Simulation summary

| compound | symmetry | system | observed | functional | remark | result |
|---|---|---|---|---|---|---|
| CuGeO3 (copper germanate) | - | chromium-for-copper substitution in a sheet, 1 of 6 replaced | - | DFT-PBEsol | doubtful | calculated widest gap near the Fermi level 0.609 eV |
| SnS2 | R-3m | Rh substituting for Sn (site 2 of 2), 1 in 12 | SnS2 (P-3m1): band gap = 2.1 eV (n-type) | DFT (LDA) | doubtful: it relaxed to a cell whose proportions differ from the given one's by over 8% | calculated widest gap near the Fermi level 0.477 eV; calculated gap between filled and empty levels 0.000 eV |
| wolframite-type nickel molybdate | - | bismuth-for-nickel substitution, 1 of 4 replaced | undoped NiMoO4 (P2/c): band gap = 1.7 eV (polycrystal, 295 K, optical reflectance edge) | r2SCAN+rVV10 | not the ground state | calculated widest gap near the Fermi level 1.187 eV; calculated gap between filled and empty levels 0.000 eV |
| tetragonal barium lanthanum manganese sulfide BaLa2MnS5 | I4/mcm | zirconium-for-lanthanum substitution, 1 of 8 replaced | - | B1WC | not the ground state; doubtful | calculated widest gap near the Fermi level 0.627 eV; calculated gap between filled and empty levels 0.627 eV |
| monoclinic thallium rhenium bromide Tl2ReBr6 | C2/m | tellurium-for-bromine substitution (site 1 of 2), 1 of 24 replaced | - | DD-r2SCANH | not the ground state; doubtful | calculated widest gap near the Fermi level 1.031 eV; calculated gap between filled and empty levels 1.031 eV; net spin moment of the cell 9 μB; largest spin moment on one atom 2.649 μB |
| LiAlP2S6 | - | selenium-for-phosphorus substitution in a sheet, 1 of 8 replaced | - | MS0 | doubtful | calculated widest gap near the Fermi level 1.112 eV |
| orthorhombic Cd4Se3Te | Amm2 | sulfur-for-tellurium substitution, 1 of 4 replaced | - | DFT-HSE06 | - | calculated widest gap near the Fermi level 1.262 eV; calculated gap between filled and empty levels 1.262 eV |
| rhombohedral cadmium mercury zinc telluride Cd4HgZnTe6 | R3 | neutral native tellurium interstitial, 24 atoms per supercell | - | DD-r2SCANH | - | calculated widest gap near the Fermi level 1.107 eV; calculated gap between filled and empty levels 1.107 eV |